trigonal La2NiH6 (P3m1, no. 156) by DFT-r2SCAN -> calculated band gap 1.01 eV
orthorhombic InAlCl4 (Pnma, no. 62) by r2SCAN+rVV10 -> net magnetic moment 0.00 μB/atom
monoclinic Sr3WO6 (P2_1/c, no. 14) by DFT-r2SCAN -> density 6.11 g/cm³, energy above competing phases 6 meV/atom, cohesive energy 6.03 eV/atom
monoclinic CaLa2VO6 (P2_1/c, no. 14), double counting: following, kelvin: 1200 by PBEsol+DMFT at 1200 K -> magnetic ions' share of the states at the poorer edge of the gap by DMFT, taken as 0 if there is no gap or a wide band sets it 78 %
orthorhombic RbFe2F6 (Imma, no. 74) by DFT-PBE -> density 3.52 g/cm³, energy above competing phases -38 meV/atom, cohesive energy 4.27 eV/atom, states at Fermi level 0.90 per eV per atom
monoclinic K8Fe3S8 (C2, no. 5) by DFT-r2SCAN -> density 2.33 g/cm³, energy above competing phases 16 meV/atom, cohesive energy 3.51 eV/atom
monoclinic AgInSn2S6 (C2/m, no. 12) by a learned potential, on a structure that the potential relaxed and DFT didn't -> volume by a learned potential, on a structure that it relaxed and DFT didn't 22.44 Å³ per atom, formation energy by a learned potential, on a structure that it relaxed and DFT didn't -0.516 eV per atom, energy above rivals by a learned potential, on a structure that it relaxed and DFT didn't 30 meV per atom
orthorhombic Yb2NiGe (Amm2, no. 38) by DFT-PBE -> density 8.96 g/cm³, energy above competing phases 44 meV/atom, cohesive energy 3.47 eV/atom, states at Fermi level 1.25 per eV per atom
trigonal BaSrFe4O8 (P31m, no. 157) by DFT-r2SCAN -> net magnetic moment 0.00 μB/atom
monoclinic Mg2MnO3 (C2/m, no. 12) by r2SCAN+U -> formation energy -2.67 eV/atom
rhombohedral SrHgHf2O6 (R32, no. 155) by DD-r2SCANH with spin-orbit coupling -> calculated band gap 3.81 eV
tetragonal ZnMnSe2 (I-42d, no. 122) by r2SCAN+rVV10 -> largest atomic moment 4.23 μB, magnetisation 0.00 T, lead of parallel spins over the best other order -88 meV per magnetic atom
Li2AgAsSe4 (I-42m) by DFT-PBEsol -> net magnetic moment 0.00 μB/atom
tetragonal Rb2CoPtCl6 (P4/mmm, no. 123) by r2SCAN+U+rVV10 -> density 4.44 g/cm³, energy above competing phases 109 meV/atom
tetragonal Li4WO5 (I4/m, no. 87) by DFT-r2SCAN -> calculated band gap 3.01 eV; vs experiment: Li4WO5 (P-1): band gap 4.12 eV (powder, UV-Vis diffuse reflectance)
hexagonal K3Ba3Bi2Sb (P-62m, no. 189) by DFT-r2SCAN -> volume 42.3 Å³/atom
orthorhombic RbBr3 (Pnma, no. 62) by DFT-HSE06 -> calculated band gap 3.26 eV
rhombohedral Rb2NaAu3Bi2 (R3m, no. 160) by r2SCAN+rVV10 -> shear modulus 9 GPa, Young's modulus 24 GPa
monoclinic MnO(OH) (Cc, no. 9) by r2SCAN+U+rVV10 -> formation energy -1.65 eV/atom; vs experiment: MnO(OH) (monoclinic, P21/c): formation enthalpy -577 kJ/mol (298 K)
delafossite AgCoO2 (R-3m, no. 166) by r2SCAN+rVV10 -> density 7.67 g/cm³, energy above competing phases -106 meV/atom, cohesive energy 4.50 eV/atom
orthorhombic Rb2Ni3Te4 (Fmmm, no. 69) by DFT-r2SCAN -> volume 29.8 Å³/atom
orthorhombic CaB2C4 (Amm2, no. 38) by DFT-HSE06 -> calculated band gap 0.33 eV
hexagonal Sc3Ni3As2S (P-62m, no. 189) by DFT-PBE -> formation energy -0.99 eV/atom
tetragonal RbAlS2 (I-42d, no. 122) by r2SCAN+rVV10 -> volume 25.9 Å³/atom